DFT results

We ran HSEsol on ordered Hf$_{0.5}$Zr$_{0.5}$Se$_{2}$ in I$\bar{4}$m2 ([001] axis strained uniaxially by -1.5%) (remark: doubtful: the step to a band edge, which was taken from another method's bands, may not hold here) and found that its calculated smallest valence-to-conduction band gap at the same k-point is 0.467 eV. When a two-dimensional structure of Ti$_{3}$SSe$_{5}$ is calculated with GGA-PBE, the calculated smallest valence-to-conduction band gap at the same k-point is 0.595 eV. When alpha-lithium aluminium oxide in R$\bar{3}$m (under biaxial strain of +1% in the (0001) plane) is calculated with HSE06@PBE, the calculated smallest valence-to-conduction band gap at the same k-point is 7.862 eV. We ran GLLB-SC on ordered Sn$_{0.5}$Ge$_{0.5}$S in Pmn2$_{1}$ (+5.4% shear deformation between [001] and [100]) and found that its calculated smallest valence-to-conduction band gap at the same k-point is 1.798 eV. When BaSrCd$_{4}$As$_{4}$ in P$\bar{3}$m1 (at 1 GPa) is calculated with r²SCAN, the calculated smallest valence-to-conduction band gap at the same k-point is 0.710 eV. We ran GGA-PBEsol on monoclinic AlNbO4 in C2/m and found that its calculated smallest valence-to-conduction band gap at the same k-point is 3.913 eV. Experiment gives unstrained Ta2O5 (Amm2) a band gap of 4.0 eV (powder, diffuse reflectance). When ditantalum pentoxide in Pmm2 ([010] axis strained uniaxially by -3.6%) is calculated with GGA-PBE, the calculated smallest valence-to-conduction band gap at the same k-point is 2.812 eV. We ran GGA-PBE on Pb$_{5}$GeS$_{4}$Se$_{2}$ in C2/m and found that its calculated smallest valence-to-conduction band gap at the same k-point is 0.384 eV. We ran BLYP on GaAlN2 in P3m1 and found that its calculated smallest valence-to-conduction band gap at the same k-point is 2.596 eV. We ran HSE06@PBE on Ge$_{4}$SSe$_{2}$Te in Pm and found that its calculated smallest valence-to-conduction band gap at the same k-point is 0.944 eV. In the lab, TiO2 (anatase, I41/amd) shows a smallest direct gap of 3.5 eV. When titanium(IV) oxide in P4$_{2}$/nmc is calculated with PBE0, the calculated smallest valence-to-conduction band gap at the same k-point is 4.749 eV. We ran GLLB-SC on berlinite (AlPO4) in P3121 (-0.8% biaxial strain in the (11-20) plane) and found that its calculated smallest valence-to-conduction band gap at the same k-point is 10.10 eV. Experiment gives AlAs (F-43m) a smallest direct gap of 3.03 eV (zinc blende, 300 K). When zinc-blende AlAs in F-43m is calculated with GW (G₀W₀@PBE), the calculated smallest valence-to-conduction band gap at the same k-point is 2.710 eV. We ran r²SCAN on layered lithium cobalt dioxide and found that its calculated smallest valence-to-conduction band gap at the same k-point is 1.579 eV. When Sc$_{6}$Se$_{2}$Te$_{7}$ in C2/m is calculated with HSE, the calculated smallest valence-to-conduction band gap at the same k-point is 2.058 eV. Experiment gives MoO3 (orthorhombic alpha-MoO3, Pnma) a smallest direct gap of 3.2 eV (nanostructure, diffuse reflectance spectroscopy). When orthorhombic molybdic anhydride is calculated with HSE06@PBE, the calculated smallest valence-to-conduction band gap at the same k-point is 4.331 eV. We ran GW (G₀W₀@PBE) on RbKBrI in P4/mmm and found that its calculated smallest valence-to-conduction band gap at the same k-point is 6.234 eV. When KLaZr$_{2}$O$_{6}$ in I$\bar{4}$2m (under biaxial strain of -1.2% in the (001) plane) is calculated with GGA-PBEsol, the calculated smallest valence-to-conduction band gap at the same k-point is 3.857 eV. In the lab, Ag2S (P21/c) shows a band gap of 1.1 eV. We ran GGA-PBE on Ag2S in Pn-3m and found that its calculated smallest valence-to-conduction band gap at the same k-point is 1.704 eV. We ran GGA-PBEsol on Li$_{2}$TaNbO$_{6}$ in R3 (under biaxial strain of +2% in the (0001) plane) and found that its calculated smallest valence-to-conduction band gap at the same k-point is 3.865 eV. Measurements on La2O3 (C-form, Ia-3) find an optical gap of 5.6 eV (film, onset of strong absorption, UV absorption edge). We ran HSE06@PBE on hexagonal La2O3 in P-3m1 (+0.75% biaxial strain in the (10-10) plane) and found that its calculated smallest valence-to-conduction band gap at the same k-point is 5.835 eV. In the lab, unstrained AlP (F-43m) shows a smallest direct gap of 3.62 eV. We ran PBE+SOC on zinc-blende AlP in F-43m (on the lattice of GaP) and found that its calculated smallest valence-to-conduction band gap at the same k-point is 3.074 eV. Experiment gives Mg0.25Zn0.75O (alloy, P63mc) a band gap of 3.83 eV (film, optical absorption). We ran GLLB-SC on ordered Mg$_{0.25}$Zn$_{0.75}$O in I$\bar{4}$2m (under biaxial strain of +1.5% in the (001) plane) and found that its calculated smallest valence-to-conduction band gap at the same k-point is 3.089 eV. When ordered Hf$_{0.25}$Ti$_{0.75}$O$_{2}$ in P$\bar{4}$m2 (+6.75% shear deformation between [110] and [001]) is calculated with HSE (remark: doubtful: the cells may differ in a second way, such as a distortion that only some of them made, so their differences needn't come from the stated change), the calculated smallest valence-to-conduction band gap at the same k-point is 3.783 eV. We ran LDA (VWN) on sodium lanthanum titanate in I$\bar{4}$2m and found that its calculated smallest valence-to-conduction band gap at the same k-point is 2.049 eV. In experiments on GaP0.5As0.5 (alloy, F-43m), the smallest direct gap is 2.04 eV (polycrystal, 1e+17 carriers per cm³, 300 K, electroreflectance). When CuPt-ordered GaP$_{0.5}$As$_{0.5}$ is calculated with GW (G₀W₀@PBEsol), the calculated smallest valence-to-conduction band gap at the same k-point is 1.786 eV. Experimentally, unstrained GaS (P63/mmc) has a smallest direct gap of 2.8 eV (298 K, approximate one-photon absorption edge). We ran PBE+D3(BJ) on gallium monosulfide in R3m (cell parameters taken from GaSe) and found that its calculated smallest valence-to-conduction band gap at the same k-point is 0.857 eV. When K2PtSeS in Pmmm (-2.4% biaxial strain in the (001) plane, other dimensions held) is calculated with GLLB-SC, the calculated smallest valence-to-conduction band gap at the same k-point is 2.518 eV. When CaTiO$_{2}$Cl$_{2}$ in Pmm2 is calculated with PBEsol0, the calculated smallest valence-to-conduction band gap at the same k-point is 3.487 eV. Measurements on GaN (F-43m) find a band gap of 3.3 eV (zincblende, extrapolated to 0 K). We ran HSE on zincblende gallium mononitride and found that its calculated smallest valence-to-conduction band gap at the same k-point is 3.052 eV. We ran HSE on a sheet of HfSSe and found that its calculated smallest valence-to-conduction band gap at the same k-point is 1.450 eV. When Cd2SnGeO6 in R3 (+0.8% biaxial strain in the (0001) plane) is calculated with HSE06@PBE, the calculated smallest valence-to-conduction band gap at the same k-point is 2.588 eV.